Ge2 Ni1 Pt3 Si2 [Pm, monoclinic] by PBE -> mean distance from the Ni site to its 10 nearest neighbours 2.649 Å
cubic PbMoO₃, with the lattice vectors of BaMoO₃ by PBEsol -> density of states within about 0.2 eV of the Fermi level 0.442 states/eV per atom
B6 Fe20 Nb3 [Fm3̄m, cubic] by PBE -> formation energy -0.3 eV per atom
ScInYGaN4 [P2/m] by PBE (remark: doubtful: the gap is so narrow that the bands may be inverted) -> electron effective mass 0.08 electron masses
1T-tin(IV) selenide, biaxially strained by -1% in the (0001) plane by HSE06@PBE -> calculated band gap 1.0 eV; vs measured: SnSe2 (P-3m1): band gap = 1.0 eV (n-type)
wurtzite magnesium sulphide [P6₃mc, hexagonal], relaxed from Cmc2_1 by MACE-MPA-0 (machine-learned potential) -> shear modulus (Hill average) 19.25 GPa, Young's modulus (Hill average) 51.69 GPa, energy relative to the rocksalt structure -0.74 meV/atom, Poisson's ratio (Hill average) 0.342, longitudinal speed of sound in a polycrystal 6.311 km/s, transverse speed of sound in a polycrystal 3.089 km/s
Hf1 O8 Ti2 Zr1 [I4̄, tetragonal], with the lattice vectors of HfZrGe₂O₈ by PBE -> mean distance to the nearest neighbour 1.891 Å, mean distance from the Ti site to its 4 nearest neighbours 1.846 Å
As1 Cr1 S4, two-dimensional crystal, biaxial in-plane strain ε = +2.25% by HSEsol (remark: not the ground state) -> largest spin moment on one atom 3.091 μB
Cd2 S1 Se1 [P4̄m2, tetragonal] by HSEsol -> calculated smallest direct gap 1.553 eV
GaB5N4As2 [P3m1], at 2 GPa by rev-vdW-DF2 -> lattice constant a 2.570 Å, lattice constant c 23.02 Å, density 4.156 g/cm³, mean distance to the nearest neighbour 1.749 Å, shortest distance from As to its first shell of neighbours 2.240 Å, longest distance from As to its first shell of neighbours 2.570 Å
WMoSe2Te2 [P3m1] by LDA -> calculated band gap 0.3 eV
Co3PtSiGe [Pm] by SevenNet-0 (machine-learned potential) -> formation energy -0.3 eV per atom
Nb1 Si2 Ti1 [Immm, orthorhombic], biaxially strained by +0.5% in the (001) plane by optB86b-vdW -> calculated band gap 0.0 eV
Ba2 F2 Mn2 O1 Se2 [I4/mmm, tetragonal], ferromagnetic by LDA+U -> largest spin moment on one atom 4.503 μB
Co3 Ir1 Si4 [R3, rhombohedral] by PET-OMat-S (machine-learned potential) -> volume 12 Å³ per atom
Al3 Cu1 [Pm3̄m, cubic] by optB88-vdW -> density of states within about 0.2 eV of the Fermi level 0.350 states/eV per atom, mean Fermi velocity 12.50 10⁵ m/s, energy relative to the C2/m structure 17.80 meV/atom
Al1 Ga1 N1 P1 [P3m1, trigonal], biaxially strained by -2% in the (0001) plane by PET-OMat-S+D3(BJ) (machine-learned potential) -> energy relative to the unstrained cell 7.684 meV/atom, mean in-plane stress, positive in tension -4.141 GPa
Au1 Ni2 Sn1 [Fm3̄m, cubic] by PBEsol -> formation energy -0.2 eV per atom
O4 Pt1 Rh1 [Cmmm, orthorhombic], uniaxially strained by -1.5% along [010] by PBEsol -> longest distance from Rh to its first shell of neighbours 1.979 Å, mean transverse strain 0.277 %
Hg2 S1 Te1 [P3m1, trigonal], biaxially strained by +1% in the (0001) plane by PBEsol -> lowest optical phonon at the zone centre (negative if imaginary) 17.42 cm⁻¹
Cd1 S2 Zn1 [Cm, monoclinic], uniaxially strained by +1% along [001], zero transverse strain by Stillinger-Weber (force field) -> energy relative to the unstrained cell 0.817 meV/atom, uniaxial stress, positive in tension 1.134 GPa
B1 aluminum nitride by PBEsol -> density 4.103 g/cm³, mean distance to the nearest neighbour 2.024 Å, lattice constant a 4.049 Å, mean distance from the Al site to its 6 nearest neighbours 2.024 Å; vs measured: a = 4.045 Å (powder); AlN (hexagonal, P63mc): density = 3.25 g/cm³ (293 K)
Ba1 Cl2 F2 Sr1 [R3̄m, rhombohedral] by PBEsol -> volume 25 Å³ per atom
rhombohedral Bi [R-3m], -1.5% biaxial strain in the (0001) plane by vdW-DF (remark: without LO-TO splitting) -> highest zone-center phonon 117 cm⁻¹; vs measured: unstrained Bi (rhombohedral, R-3m): highest zone-centre phonon = 90 cm⁻¹ (single crystal, 300 K, Raman scattering)